DFT results

At the PBE+D4 level, cubic Li2RbSb (space group Fm-3m, no. 225) shows a directional harmonic mean hole mass ⟨1/mh*⟩⁻¹ of 0.222 m_e, a G_VRH of 5.81 GPa, an E_Hill of 16.16 GPa, a single-crystal elastic constant C11 of 59.75 GPa and a single-crystal elastic constant C12 of 6.89 GPa.
At the HSE06 hybrid DFT level, GeSiO4 (space group Cmmm) (on the lattice of ZrSiO4) shows a theoretical VBM–CBM gap of 2.34 eV.
According to DFT (PBEsol), monoclinic LiNbSe3 (space group C2, no. 5) has a mean atomic volume of 20.9 Å³/atom.
At the vdW-DF-cx level, α-lead difluoride (+1.2% biaxial strain parallel to (001)) shows a directional harmonic mean hole mass ⟨1/mh*⟩⁻¹ of 1.681 m_e, a strain energy of 1.264 meV atom⁻¹ and a mean biaxial stress (tension positive) of 1.028 GPa.
According to DFT (PBEsol), a two-dimensional crystal of Pt2S2SeSnTe3 (uniaxial strain εxx = +2.4%, x ∥ shortest lattice vector) (remark: doubtful) has an ionization potential of 5.35 eV.
At the DFT (PBEsol) level, cubic O3SrV (ferromagnetic order) (remark: doubtful) shows a net spin moment of 0.06 μB/atom.
At the r2SCAN+SOC level, ZrTiN2 (space group P-6m2) (remark: doubtful) shows an average Fermi velocity of 4.173 10⁵ m/s.
At the DFT (PBEsol) level, PbSb2O6-type calcium metaantimonate (space group P-31m, no. 162) shows a density of 5.215 g/cm³, an average distance from each atom to its closest neighbor of 2.048 Å, a lattice constant a of 5.270 Å, a length of lattice vector c of 5.025 Å and a mean Ca-site bond distance (CN = 6) of 2.395 Å. Measurements on it find a = 5.241, c = 5.022 Å.
At the rev-vdW-DF2 level, monoclinic GeO4Sn3 (space group Cm, no. 8) shows a conduction-band effective mass of 0.33 m_e.
According to LAK, brookite titanium(IV) oxide (space group Pbca, no. 61) (+0.5% biaxial strain parallel to (001)) has a conduction-band effective mass of 1.65 m_e. Experiment gives unstrained TiO2 (anatase, I41/amd) an electron mass of 1 m_e (approximate).
According to HSE06 hybrid DFT, monoclinic S3Sb4Se3 (space group P21/m, no. 11) (+1% biaxial strain parallel to (001)) has a theoretical minimum direct energy gap of 1.521 eV. Experimentally, S3Sb4Se3 (alloy, Pnma) has a band gap of 1.33 eV (nanostructure, optical absorption).
According to DFT-LDA, cubic Ca3NP (space group Pm-3m, no. 221) has a conduction-band effective mass of 0.26 m_e.